{"compound": "MgCoGe", "space_group": "P4/nmm, No. 129", "method": "r2SCAN meta-GGA", "ΔEf [eV/atom]": -0.21}
{"compound": "PbGaNbO6", "space_group": "P312, No. 149", "method": "HSE06 hybrid DFT", "calculated Eg [eV]": 2.81}
{"compound": "TmNi2P2", "space_group": "I4/mmm, No. 139", "method": "r2SCAN meta-GGA", "ΔEf [eV/atom]": -1.09}
{"compound": "KPbBiF6", "space_group": "Cmcm", "method": "r2SCAN meta-GGA", "ρ [g cm⁻³]": 6.28, "decomposition energy ΔEd (compound minus competing phases) [meV atom⁻¹]": 15}
{"compound": "Ba2CaB6O12", "space_group": "R-3, No. 148", "system": "(10-11) slab", "method": "r2SCAN+rVV10", "specific surface energy [J/m²]": 0.68}
{"compound": "NbRhSn", "space_group": "P63/mmc, No. 194", "system": "spin polarisation off", "method": "r2SCAN meta-GGA", "calculated Eg [eV]": 0.00}
{"compound": "HfCo2Ge2", "space_group": "I4/mmm, No. 139", "method": "r2SCAN meta-GGA", "volume per atom [Å³ per atom]": 14.2}
{"compound": "TbRh2Si2", "space_group": "I4/mmm, No. 139", "system": "(103) slab", "method": "r2SCAN meta-GGA", "vacuum work function [eV]": 4.20}
{"compound": "Ni2Si", "space_group": "P-62m, No. 189", "system": "spin polarisation off", "method": "r2SCAN meta-GGA", "calculated Eg [eV]": 0.00, "experiment": "Ni2Si (Pnma): band gap 0 eV (metallic, no gap)"}
{"compound": "anatase-type TaON", "system": "(101) slab", "method": "r2SCAN meta-GGA", "specific surface energy [J/m²]": 1.06}
{"compound": "PrPt", "space_group": "Pnma", "method": "r2SCAN meta-GGA", "remark": "4f moments left out", "net spin moment [μB per atom]": 0.00}
{"compound": "GaSb, doped with 10^19.26 cm⁻³ Zn, grown at 400 °C with anion share 0.5 and 10^−4 bar of hydrogen, annealed at 350 °C", "method": "VASP (PBEsol)", "remark": "an upper limit", "log10 of the compensating charge concentration in cm⁻³": 12}
{"compound": "ZrPtGe", "space_group": "F-43m", "method": "r2SCAN+rVV10", "net spin moment [μB per atom]": 0.00}
{"compound": "PaZrSb", "space_group": "I4/mmm, No. 139", "system": "(001) slab", "method": "RPBE", "C adsorption energy (RPBE) [eV]": 2.10}
{"compound": "AlOBr", "space_group": "Pmmn, No. 59", "method": "DD-r2SCANH with spin-orbit coupling", "calculated Eg [eV]": 7.05}
{"compound": "B2 VFe", "system": "face: (1 0 0)", "method": "r2SCAN+rVV10", "average surface energy γ_avg of the Wulff particle [J/m²]": 2.84, "flatness of the crystal's equilibrium form": 1, "elongation of the Wulff shape": 1, "Wulff shape sphericity Ψ": 0.96, "formation energy of a 5-nanometer particle [eV/atom]": 0.220, "area fraction of {100} facets in the Wulff shape [%]": 10}
{"compound": "rock-salt YBi", "method": "r2SCAN+rVV10", "ρ [g cm⁻³]": 7.94, "decomposition energy ΔEd (compound minus competing phases) [meV atom⁻¹]": -281, "atomisation energy per atom [eV/atom]": 4.59, "DOS at the Fermi level [per eV per atom]": 0.11}
{"compound": "LiReN2", "space_group": "P63/mmc", "method": "HSE06 hybrid DFT", "calculated direct band gap [eV]": 2.92}
{"compound": "SnO containing 10^19.6 Na atoms/cm³, grown at 520 °C and anion richness 1 (0 = anion-poor, 1 = anion-rich)", "method": "VASP (PBEsol)", "log₁₀ of the valence-band hole concentration in cm⁻³": 19.62, "acceptor level measured from the valence-band edge [eV]": 0.0606, "log10 of the compensating charge concentration in cm⁻³": 13.86, "log10 of the solubility limit in cm⁻³": 19.17, "dopant supersaturation [eV]": 0.0994}
{"compound": "antifluorite Li2S", "space_group": "Fm-3m", "method": "r2SCAN meta-GGA", "ΔEf [eV/atom]": -1.51, "experiment": "formation enthalpy -441.4 kJ/mol (298 K)"}
{"compound": "Ba2Pt", "space_group": "Pnnm, No. 58", "system": "(101) slab", "method": "DFT (PBE)", "specific surface energy [J/m²]": 0.45}
{"compound": "CrCl2", "space_group": "P21/c", "method": "r2SCAN+rVV10", "largest local moment [Bohr magnetons]": 3.41, "magnetic polarization J [T]": 0.00, "magnetic energy difference ΔE = E_other − EFM (lowest-energy other order) [meV per magnetic atom]": -8, "experiment": "CrCl2 (distorted rutile, Pnnm): ordered moment 3.86 μB (for Cr)"}
{"compound": "Ca3Ir4Ge4", "space_group": "I-43m, No. 217", "method": "r2SCAN+rVV10", "ΔEf [eV/atom]": -0.73}
{"compound": "Sr3H4(BH4)2", "space_group": "C2/c", "method": "r2SCAN meta-GGA", "ρ [g cm⁻³]": 2.64, "decomposition energy ΔEd (compound minus competing phases) [meV atom⁻¹]": -4, "atomisation energy per atom [eV/atom]": 3.21}